First-principles data

compound & space group & case & experiment & theory & remark & volume per atom [Å3/atom] \\
\hline
MoVN$_2$ & P-3m1 & -3% (0001) biaxial strain & - & CHGNet 0.3.0 (machine-learned potential) & - & 9.1 \\
Cs4Au6S5 & P31m & +1.5% uniaxial strain along [0001] & unstrained Cs4Au6S5 (P31m): volume 32.04 Å³/atom (diffraction) & r2SCAN meta-GGA & - & 33.6 \\
AgNa$_2$AsI$_6$ & Fm-3m & at a pressure of 2 GPa & - & GGA-PBE & - & 36.5 \\
ordered Mg$_{0.5}$Hg$_{0.5}$Se$_{0.5}$Te$_{0.5}$ & Pmm2 & - & - & GGA-PBEsol & - & 30.6 \\
CuCo & R-3m & -1.5% [11-20] uniaxial strain & - & GGA-PBE & - & 11.4 \\
PdFe & P6$_3$/mmc & +2% (0001) biaxial strain & - & SevenNet-l3i5 (machine-learned potential) & - & 14.3 \\
MgSnO$_2$ & P2$_1$/m & -1.5% (001) biaxial strain & - & GGA-PBEsol & - & 15.6 \\
Ge$_2$SbAsTe$_5$ & P3m1 & +1.6% (0001) biaxial strain & - & rev-vdW-DF2 & - & 29.3 \\
ScTaBe$_2$Si$_2$ & P-3m1 & at a pressure of 4 GPa & - & GGA-PBE & - & 13.4 \\
tetragonal TaRbO$_3$ & - & - & TaRbO3 (C2/m): volume 16.53 Å³/atom (diffraction) & r2SCAN+D3(BJ)-ATM & - & 13.2 \\
NbMo & R-3m & - & - & r2SCAN+SOC & - & 17.2 \\
ordered LuIn$_{0.5}$Ga$_{0.5}$O$_3$ & P-6m2 & - & - & GGA-PBEsol & doubtful & 12.8 \\
Ga$_5$InP$_3$As$_3$ & Pm & - & - & GGA-PBEsol & - & 22.2 \\
NbO2 & Imma & - & NbO2 (I41/a): volume 11.72 Å³/atom (diffraction) & GGA-PBEsol & - & 17.1 \\
V$_4$LuSi$_2$ & P4$_2$/mnm & - & - & GGA-PBE & - & 15.6 \\
RuCoSi4 & P4/mmm & - & - & MACE-MPA-0 (machine-learned potential) & - & 13.9 \\
ordered Al$_{0.5}$In$_{0.5}$N & R-3m & +0.75% [0001] uniaxial strain & - & GGA-PBE & - & 10.9 \\
Sc3InGa2N6 & Cm & +0.75% biaxial strain in the (001) plane & - & MACE-MPA-0 (machine-learned potential) & - & 11.2 \\
NiFeLi$_2$O$_4$ & I-4m2 & -1.6% (110) biaxial strain & - & GGA-PBEsol & - & 8.0 \\
Ni$_9$B$_2$Si$_4$ & I-42m & - & - & GGA-PBE & - & 10.4 \\
BiAlAg$_6$ & Pmm2 & - & - & MACE-MPA-0 (machine-learned potential) & - & 19.4 \\
ErFeC4 & I4/mmm & - & - & GGA-PBE & - & 9.1 \\
InAlO$_3$ & R3c & -1.6% (0001) biaxial strain & - & PET-OMAD-S (machine-learned potential) & - & 10.0 \\
La$_2$CaTe$_4$ & I-42d & - & - & r2SCAN meta-GGA & - & 32.6 \\